[r2SCAN] monoclinic RhGe (space group P2₁/c, #14): formation energy = -0.49 eV per atom; vs expt.: RhGe (Pnma): formation enthalpy -113.8 kJ/mol (direct synthesis calorimetry)
[r2SCAN] triclinic AlZr₃Ti₅WO₂₀ (space group P1, #1): formation energy = -3.30 eV per atom